Calculated properties

According to r2SCAN, Bi1 Co1 S2 [R-3m, rhombohedral] has an E_f of -0.40 eV atom⁻¹.
At the r²SCAN+rVV10 level, Cl3 O1 Sc2 [C2/m, monoclinic] shows a number of electrons per f.u. not assigned to any atom of 0.03.
According to HSE06, B2 O6 Sn1 Zr1 [R-3, rhombohedral] has a calculated VBM–CBM gap of 4.59 eV.
At the r2SCAN level, Cr1 Fe2 Pt1 [P4/mmm, tetragonal] shows an unscreened free-carrier plasma energy ħω_p of 4.30 eV, a minimum unscreened plasma energy over polarizations of 4.14 eV, a first (lowest) plasmon energy of 11.01 eV, a solar absorptance at zero transmittance of 39 %, a luminous transmittance T_lum for a 10 nm thin film of 10 % and an energy width ΔE of the hyperbolic window of 0.00 eV.
At the r2SCAN level, Sc6RuGa2 [P-62m] shows a ⟨V_Bader⟩(Sc) of 13.4 Å3, a ⟨V_Bader⟩(Ru) of 38.0 Å3 and a ⟨V_Bader⟩(Ga) of 34.1 Å3.
According to r2SCAN, Al1 In1 P2 [I-42d, tetragonal] has a mean Bader effective charge Q_B of In of 0.97 e, a mean Bader effective charge Q_B of Al of 2.19 e and a mean Bader effective charge Q_B of P of -1.58 e.
According to r²SCAN+U+rVV10, Cd1 Cl5 In1 Mn1 [C2/c, monoclinic] has an E_f of -1.30 eV atom⁻¹.
According to r2SCAN, Na1 O3 Pu1 [Pnma, orthorhombic] has a CBM effective mass of 2.60 m₀.
At the r2SCAN level, In1 Sn4 V1 [P4/mcc, tetragonal] shows a magnitude of C_Q(In) of 55.0 MHz, a highest In NQR frequency of 9.17 MHz, a principal component of the electric field gradient at the tin site of -18.0 ×10²¹ V/m² and an EFG asymmetry (Sn) of 0.71.
At the r2SCAN level, Cu1 Mg1 P1 [Pnma, orthorhombic] shows a hole effective mass along the b axis of 0.14 m₀, a hole effective mass along c of 1.9 m₀ and a hole eff. mass (a direction) of 3.0 m₀.
At the r²SCAN shifted to the HSE06 gap level, Rb2 S4 Zn3 [Ibam, orthorhombic] shows a direct absorption onset at α = 1 μm⁻¹ of 3.87 eV, a calculated absorption edge offset above E_g of 0.04 eV, a direct absorption onset at α = 10 μm⁻¹ of 4.83 eV, an absorption coefficient at 589 nm from direct transitions of 0.00 per μm and an ideal solar cell efficiency for a 0.5 μm thick absorber with direct absorption only of 0.1 %.
According to r2SCAN, Hf1 Rh5 Si1 [P4/mmm, tetragonal] has a DOS at E_F with SOC of 0.65 per eV per atom and a cohesive energy per atom with spin-orbit coupling (SOC) of 5.98 eV atom⁻¹.
At the r2SCAN level, Ba2 Bi1 O6 Te1 [Fm-3m, cubic] shows a ⟨V_Bader⟩(Ba) of 24.4 Å3, a ⟨V_Bader⟩(Bi) of 16.4 Å3, a ⟨V_Bader⟩(Te) of 10.7 Å3 and a ⟨V_Bader⟩(O) of 14.6 Å3.
According to r2SCAN, Mn1 Ta5 [C2/m, monoclinic] has an unscreened free-carrier plasma energy ħω_p of 5.87 eV, a minimum unscreened plasma energy over polarizations of 4.54 eV, a first (lowest) plasmon energy of 22.19 eV, a solar absorptance at zero transmittance of 37 %, a luminous transmittance T_lum for a 10 nm thin film of 18 % and an energy width ΔE of the hyperbolic window of 0.00 eV.
According to r2SCAN, Fr1 H4 Rh1 [C2/c, monoclinic] has a r2SCAN band gap before spin-orbit correction of 1.21 eV.
When DyVO4 (I41/a) is measured, the bulk modulus is 153 GPa (powder, high-pressure XRD in boron nitride). According to r2SCAN, DyVO4 [I41/a] has a shear modulus G of 66.4 GPa, an elastic modulus (E) of 175 GPa, a Poisson's ratio σ of 0.32, a mass density of 6.54 g/cc, an inverse volume compressibility of 161 GPa and a Ranganathan–Ostoja-Starzewski anisotropy index of 0.41.